First-principles data

The (110) surface of SrHN (I4mm) (13.2 Å film) was studied in DFT (PBEsol), where its electron affinity χ equals 1.28 eV.

an orthorhombic GaAl2PAs2(100) slab (Immm) (film 5.4 angstroms in thickness) was studied in DFT (r2SCAN), where its surface formation energy equals 0.89 J/m2.

tetragonal AIS was studied in DFT (r2SCAN), where its cell volume per atom equals 24.6 Å³/atom. In the lab, it shows a volume of 24.16 Å³/atom (diffraction).

A neutral Ta-on-Mo antisite (next to 8 Mo) in cubic Ta3Mo5 (Im-3m) (Mo-rich limit, 32-atom supercell) was studied in DFT (r2SCAN), where its energy of formation equals 0.07 eV.

Within hybrid DFT (HSE06), a film, in (001) orientation, of WPd4 (thickness ≈ 8 Å, Pt substituted for the outermost Pd) is found to have a workfunction of 5.34 eV.

Within hybrid DFT (HSE06), Sr incorporated on the Ca sublattice in tetragonal Ca2RuIr3Si4 (P-4m2) (sublattice concentration 1/8) is found to have a substitution energy of 0.46 eV.

Within hybrid DFT (HSE06), a tetragonal Sc2RuCo(110) slab (P4/mmm) (film 4.4 angstroms in thickness) is found to have a workfunction of 3.44 eV.

Within AM05, Pb incorporated on the Bi sublattice in rhombohedral Ca2BiSbO6 (R3) (sublattice concentration 1/4) (remark: doubtful: it includes the strain energy of another functional's geometry) is found to have a substitution energy of 1.02 eV.